Calculated properties

Q: What does SevenNet-0 (machine-learned potential) give for Nb₄ZnGaC₂ in P-6m2 (remark: without LO-TO splitting)?
A: The maximum zone-center phonon frequency (no LO-TO splitting) is 607 1/cm.

Q: What does DFT (r2SCAN) give for CaMgS2 in Cmcm?
A: The lowest optical-branch frequency at the BZ center (negative for an imaginary mode) is -35.50 1/cm.

Q: What does hybrid DFT (HSE06) give for EuAgTeF in P4/nmm (on the lattice of EuAgSeF)?
A: The lowest optical-branch frequency at the BZ center (negative for an imaginary mode) is 66.21 1/cm.

Q: What does DFT (r2SCAN) give for ZrNi₆Si₄ in P-6m2?
A: The ΔHf is -0.67 eV atom⁻¹.

Task: estimate the MS0 result for Mg₃BN₃ in P4/mmm (remark: doubtful).
Answer: hole effective mass mh* harmonically averaged over directions 0.837 m_e

Q: What does r2SCAN+D4+SOC give for Ga₂AlN₃ in C222₁?
A: The computed direct gap Eg,dir is 2.995 eV.
When Ga2AlN3 (alloy, P63mc) is measured, the band gap is 4.09 eV (film, photoluminescence peak).

Task: estimate the r2SCAN+rVV10 result for Sn₂SeS₃ in R-3m.
Answer: computed E_gap 1.09 eV

Task: estimate the DFT (r2SCAN) result for SrThBr₆ in R-3 (ε_biax = +1% in the (0001) plane).
Answer: εs 7.2

Task: estimate the DFT (PBEsol) result for TiPd in P4/mmm.
Answer: near-Fermi-level density of states (DOS, window half-width ≈ 0.4 eV) 1.287 states/eV per atom and highest Γ-point phonon frequency of the simulation cell 260.3 1/cm

Q: What does MACE-MPA-0 (machine-learned potential) give for CoPd₅GeSi₂ in Amm2?
A: The Voigt–Reuss–Hill shear modulus is 48.90 GPa, the aggregate Young's modulus Y (VRH) is 133.7 GPa, the VRH Poisson's ratio is 0.367, the vL (polycrystal) is 4.996 km s⁻¹, the shear sound speed (polycrystalline) is 2.287 km s⁻¹ and the Debye temperature ΘD from the average sound velocity is 316.9 K.

Q: What does B1WC give for ZrSn2S4Se2 in P3m1?
A: The computed direct gap Eg,dir is 2.094 eV.

Q: What does DFT (PBEsol) give for Ag₂Zn in I4/mmm (remark: without LO-TO splitting)?
A: The maximum zone-center phonon frequency (no LO-TO splitting) is 175 1/cm.

Q: What does DFT (PBEsol) give for Au4AgSn3 in Pmm2 (-2% uniaxial strain along [001])?
A: The cell volume per atom is 21.6 A^3/atom.

Q: What does HSE06+D3(BJ) give for Sb₄Se₄Br₃Cl in Cm?
A: The computed direct gap Eg,dir is 1.407 eV.

Q: What does r2SCAN-L give for CaC₂-III in C2/m?
A: The computed direct gap Eg,dir is 2.909 eV.

Q: What does hybrid DFT (HSE06) give for BeCd₃STe₃ in R3m?
A: The computed E_gap is 1.22 eV.

Task: estimate the DFT (r2SCAN) result for BaB₂SiTe₆ in P1.
Answer: cell volume per atom 29.6 A^3/atom

Task: estimate the DFT (r2SCAN) result for InAl₂PAs₂ in Imm2.
Answer: maximum first-shell bond length around aluminum 2.464 Å

Q: What does PET-MAD-S 1.6 (machine-learned potential) give for KNa2P in R3m?
A: The bulk elastic modulus is 16 GPa.

Task: estimate the DFT (r2SCAN) result for RbAsH₂ in Imm2.
Answer: computed direct gap Eg,dir 2.005 eV

Task: estimate the DFT (PBEsol) result for ZrAg₂In in P4mm.
Answer: C13 105.3 GPa, C33 116.2 GPa, C44 63.93 GPa, direction-averaged Drude plasma frequency 4.859 eV, basal-plane Drude plasma energy ħω_p 4.824 eV and Drude plasma energy ħω_p along the c axis 4.928 eV

Task: estimate the PBEsol+DMFT result for Cu3Au-type Ni₃Sn.
Answer: largest local d moment surviving at long times in the paramagnet 0.088 Bohr magnetons, max. instantaneous d moment 0.985 Bohr magnetons and mass enhancement factor 1.605

Task: estimate the DFT (LDA) result for ZrCu2In in Fm-3m (at 2 GPa).
Answer: cell volume per atom 15.2 A^3/atom
When ZrCu2In (Fm-3m) at ambient pressure is measured, the volume is 16.15 Å³/atom (diffraction).

Q: What does DFT (r2SCAN) give for HfPt₂Si₂ in I4/mmm?
A: The theoretical density is 13.05 g/cm3, the nearest-neighbor distance averaged over all atoms is 2.471 Å, the lattice parameter along the a axis is 3.981 Å, the lattice constant c is 10.03 Å and the mean Pt-site bond distance (CN = 4) is 2.428 Å.